Li2Mn3NbO8 in C2/m, Ge substituting for Mn (site 2 of 2), 1 in 6
functional: HSE06 hybrid DFT
theoretical electronic gap between occupied and empty levels: 0.210 eV
total magnetization of the cell: 11 μB
largest on-site spin moment: 4.452 μB

MnPtS4 in P2/m, sheet, 1-layer
functional: DFT-LDA
theoretical bandgap: 0.36 eV

MgSn2O3 in P21/m, Au substituting for Mg, on 1 of 4 sublattice sites
functional: DFT (PBE)
total magnetization of the cell: 1 μB
largest on-site spin moment: 0.452 μB

BaCdSbF in P4/nmm, (100) surface, 9.3 Å film
functional: PET-OMat-S+D3(BJ) (machine-learned potential)
surface formation energy: 0.69 J/m^2

SiGe3 in P-4m2
functional: DFT (PBE)
density: 4.476 g/cm³
mean distance to the closest neighbouring atom: 2.446 Å
average distance between Ge and its 4 nearest neighbours: 2.463 Å
average distance between Si and its 4 nearest neighbours: 2.435 Å

indium niobate in P2/c, (001)-oriented surface, 5.1-Å-thick slab
functional: DFT-LDA
EA: 4.64 eV

Ga3PAsSb in P3m1
functional: MACE-MPA-0 (machine-learned potential)
remark: without LO-TO splitting
highest Γ-point phonon frequency: 333 1/cm

Ta2BP in R-3m, neutral O in an interstitial position, 28-atom supercell
functional: DFT (PBEsol)
average DOS within approximately ±0.4 eV of the Fermi level: 0.352 states/eV per atom

BaCr2As2 in I4/mmm, (101)-oriented surface, 11.4-Å-thick slab
functional: r2SCAN meta-GGA
remark: not the ground state; doubtful
electron work function: 3.95 eV

KSnAs in P63mc, (10-10) surface, 3.6 Å film
functional: HSEsol
theoretical bandgap: 1.11 eV
measured: bulk KSnAs (P63mc): optical gap = 0.65 eV (from a Tauc plot for an indirect gap, at an unstated temperature, by diffuse reflectance)

Zn2AsBr in R3m, (11-20)-oriented surface, 4.0-Å-thick slab
functional: WC
EA: 3.15 eV

TiW in Cmmm, (010)-oriented surface, 11.3-Å-thick slab
functional: DFT (PBEsol)
mean distance to the closest neighbouring atom: 2.679 Å
extent of the slab's atomic coordinates along the surface normal: 9.075 Å
minimum distance between any two atoms: 2.624 Å

ordered Al1.5In0.5O3 in R3
functional: DFT-LDA
mh* (harmonic average over directions): 2.046 mₑ
G_Hill: 123.8 GPa
VRH Young's modulus: 314.6 GPa
largest normal-mode wavenumber at the simulation cell's Brillouin-zone center: 719.3 1/cm
ΔE_mix vs. R-3c In2O3 and R-3c Al2O3: 50.09 meV atom⁻¹
Hill-averaged Poisson ratio: 0.270

WMo3N2 in Imm2, (100) surface, 4.2 Å film
functional: DFT (PBE)
electron work function: 3.48 eV

Cs2Y2Hg2Se5S in Amm2
functional: vdW-DF-cx
mh* (harmonic average over directions): 0.465 mₑ
ΔE_mix vs. Cmcm CsYHgSe3 and Cmcm CsYHgS3: -1.542 meV atom⁻¹

Hf2Al in I4/mcm
functional: SevenNet-l3i5 (machine-learned potential)
average volume per atom: 20.4 Å3/atom

tetragonal lanthanum dicarbide in I4/mmm
functional: r2SCAN meta-GGA
a: 3.951 Å
lattice constant c: 6.570 Å
measured: a = 3.92, c = 6.56 Å (CaC2 type, tetragonal)

tungsten triselenide in P4/ncc
functional: PBE+D3(BJ)
formation energy per atom: -0.02 eV atom⁻¹

AlCu in R-3m, (10-11)-oriented surface, 7.2-Å-thick slab
functional: r2SCAN meta-GGA
remark: doubtful
average DOS within approximately ±0.2 eV of the Fermi level: 0.322 states/eV per atom

tungsten phosphide in I41md, (100)-oriented surface, 4.8-Å-thick slab
functional: r2SCAN meta-GGA
average DOS within approximately ±0.2 eV of the Fermi level: 0.454 states/eV per atom

Cs2RbF3 in Fmmm, (110) biaxial strain ε = -1.2% (a {100} plane of the underlying cubic structure)
functional: PBE0@PBE
theoretical largest energy gap near the Fermi level: 8.009 eV
theoretical electronic gap between occupied and empty levels: 8.009 eV

CdHgBr4, sheet
functional: HSE06@PBE
theoretical bandgap: 3.26 eV

Ti3MoN2 in Imm2, (010) surface, 6.2 Å film
functional: DFT (PBEsol)
electron work function: 3.61 eV

CdHgZnTe3 in Imm2, (010)-oriented surface, 4.6-Å-thick slab
functional: DFT (PBE)
VBM depth below vacuum: 5.22 eV

MoCo2B4 in Immm, (001) surface, 12.3 Å film
functional: MACE-MPA-0 (machine-learned potential)
surface formation energy: 2.52 J/m^2

ordered Ga0.5Al0.5As in P3m1, neutral Al vacancy defect (site 1 of 2), biaxial ε∥ = +2.4% on (0001), 32 atoms/cell
functional: PBEsol+D3
remark: doubtful: the moment doesn't fit the electron count, so bands are partly filled on this k-mesh
total magnetization of the cell: 1.109 μB
largest on-site spin moment: 0.321 μB

ordered Hf0.5Zr0.5S2 in P-3m1, Cl substituting for S (next to 3 Zr), on 1 of 16 sublattice sites
functional: rev-vdW-DF2
a: 3.619 Å
lattice constant c: 11.70 Å
mean dopant-site bond length (CN = 3): 2.671 Å
ΔV_atom/V_atom: -0.200 %

Cd3Hg3Be2Zn4S12 in Cm
functional: PET-OMat-S+D3(BJ) (machine-learned potential)
bulk modulus B0: 66 GPa

SnSi4C5 in P3m1
functional: DFT (PBEsol)
a: 3.177 Å
lattice constant c: 13.07 Å

quartz-type germanium dioxide, (0001)-oriented surface, 7.7-Å-thick slab
functional: DFT (PBE)
VBM depth below vacuum: 8.21 eV

HfNbW2O8 in Pmmm
functional: DFT (PBEsol)
density: 9.162 g/cm³
mean distance to the closest neighbouring atom: 2.004 Å
a: 2.861 Å
b: 6.915 Å
lattice constant c: 7.028 Å
average distance between Nb and its 6 nearest neighbours: 2.068 Å

TaFeBi in F-43m
functional: r2SCAN meta-GGA
a: 6.041 Å
density: 13.43 g/cm³
mean distance to the closest neighbouring atom: 2.616 Å
average distance between Bi and its 4 nearest neighbours: 2.616 Å